[HSE06] γ-TiCu, +4.5% [100]/[001] shear strain (remark: without LO-TO splitting): highest optical phonon frequency at Γ = 324 cm⁻¹
[r2SCAN] N1 Pd1 V3 [Pm-3m] (remark: without LO-TO splitting): highest optical phonon frequency at Γ = 715 cm⁻¹
[PBEsol] Co2 Ge2 Ni1 [R3m], uniaxially strained by +0.8% along [11-20] (remark: without LO-TO splitting): highest optical phonon frequency at Γ = 278 cm⁻¹
[PBEsol] H1 Na1 Se1 [R-3m] (remark: without LO-TO splitting): highest optical phonon frequency at Γ = 2227 cm⁻¹
[HISS] ScZnGa5 [P4/mmm] (remark: without LO-TO splitting): highest optical phonon frequency at Γ = 242 cm⁻¹
[HSE06+D3] Br1 I2 La1 [Cmcm], ε_biax = +1.5% in the (010) plane (remark: without LO-TO splitting): highest optical phonon frequency at Γ = 162 cm⁻¹
[PBEsol] Mo1 Ru3 [P63/mmc] (remark: without LO-TO splitting): highest optical phonon frequency at Γ = 238 cm⁻¹
[PBEsol] As3 Ga1 Ni4 [P-6m2] (remark: without LO-TO splitting): highest optical phonon frequency at Γ = 308 cm⁻¹
[r2SCAN] O1 Pb2 Se1 [I-42d] (remark: without LO-TO splitting): highest optical phonon frequency at Γ = 284 cm⁻¹
[PBEsol] C3 Ge1 Si2 [P3m1] (remark: without LO-TO splitting): highest optical phonon frequency at Γ = 903 cm⁻¹
[PBEsol] As4 Ge1 K4 Si1 [I222] (remark: without LO-TO splitting): highest optical phonon frequency at Γ = 375 cm⁻¹
[r2SCAN] GaAl3BP5 [R3m], +2% biaxial strain in the (0001) plane, other dimensions held (remark: without LO-TO splitting): highest optical phonon frequency at Γ = 716 cm⁻¹
[SevenNet-0 (machine-learned potential)] Ga6 Nb1 Ti1 [P4/mmm] (remark: without LO-TO splitting): highest optical phonon frequency at Γ = 246 cm⁻¹
[SG4] Br1 Cl3 Cs2 I2 Pb2 [Amm2], +1.8% [100]/[001] shear strain (remark: without LO-TO splitting): highest optical phonon frequency at Γ = 215 cm⁻¹
[HSE06] Nb2 Rh1 V1 [P4/mmm], ε_biax = +4.5% in the (001) plane (remark: without LO-TO splitting): highest optical phonon frequency at Γ = 277 cm⁻¹
[HSE12s] O3-LiMoO2 (remark: without LO-TO splitting): highest optical phonon frequency at Γ = 699 cm⁻¹
[HISS] V2CuSi [P4/mmm] (remark: without LO-TO splitting): highest optical phonon frequency at Γ = 363 cm⁻¹
[PET-OMAD-S (machine-learned potential)] La1 Si2 Zn2 [P4/mmm] (remark: without LO-TO splitting): highest optical phonon frequency at Γ = 417 cm⁻¹
[PET-OMat-S (machine-learned potential)] In3 Rh2 [P-3m1], uniaxially strained by -2.4% along [0001] (remark: without LO-TO splitting): highest optical phonon frequency at Γ = 212 cm⁻¹
[PET-OMat-S (machine-learned potential)] Cd1 Sb1 Sc1 Te1 [R3m] (remark: without LO-TO splitting): highest optical phonon frequency at Γ = 218 cm⁻¹
[optPBE-vdW] In1 Sn1 Te3 [P-31m] (remark: without LO-TO splitting): highest optical phonon frequency at Γ = 189 cm⁻¹
[PET-OMat-S (machine-learned potential)] Ni2 O4 Si1 [Fd-3m], +3% biaxial (111) strain at constant perpendicular cell length (remark: without LO-TO splitting): highest optical phonon frequency at Γ = 754 cm⁻¹ [measured: unstrained Ni2 O4 Si1 (spinel, Fd-3m): highest zone-centre phonon = 849 cm⁻¹ (Raman)]
[r2SCAN+D3(BJ)] Ge1 S1 Se1 [P2/m], at the lattice parameters of SiSeS (remark: without LO-TO splitting): highest optical phonon frequency at Γ = 385 cm⁻¹
[PET-OMat-S (machine-learned potential)] Pt5Cd [P4/mmm] (remark: without LO-TO splitting): highest optical phonon frequency at Γ = 176 cm⁻¹
[PET-OMat-S (machine-learned potential)] Zr2NiP [Amm2] (remark: without LO-TO splitting): highest optical phonon frequency at Γ = 353 cm⁻¹
[HISS] Fe1 Sb2 [I4/mcm], at the lattice parameters of FeBi2 (remark: doubtful; without LO-TO splitting): highest optical phonon frequency at Γ = 129 cm⁻¹ [measured: unstrained Fe1 Sb2 (orthorhombic Pnnm): highest zone-centre phonon = 269 cm⁻¹ (single crystal, 295 K, polarized infrared reflectance)]
[PET-OMat-S (machine-learned potential)] Co1 Ni1 Si2 Zr1 [I-4m2], uniaxially strained by +1% along [001] (remark: without LO-TO splitting): highest optical phonon frequency at Γ = 480 cm⁻¹
[PET-MAD-S 1.6+D3(BJ) (machine-learned potential)] Ge1 K1 Mg3 P4 Rb1 [P2], uniaxially strained by -1.2% along [001] (remark: without LO-TO splitting): highest optical phonon frequency at Γ = 388 cm⁻¹
[PBEsol] Z-phase TaCrN (remark: without LO-TO splitting): highest optical phonon frequency at Γ = 592 cm⁻¹
[MACE-MPA-0 (machine-learned potential)] As2 Br1 Cl1 Mg2 S4 [Cm] (remark: without LO-TO splitting): highest optical phonon frequency at Γ = 371 cm⁻¹
[r2SCAN] Al1 Co2 Si2 [P-3m1], ε_biax = +2% in the (0001) plane (remark: without LO-TO splitting): highest optical phonon frequency at Γ = 447 cm⁻¹
[PBEsol] Hf1 O6 Sc2 Sr1 [P-3m1] (remark: without LO-TO splitting): highest optical phonon frequency at Γ = 795 cm⁻¹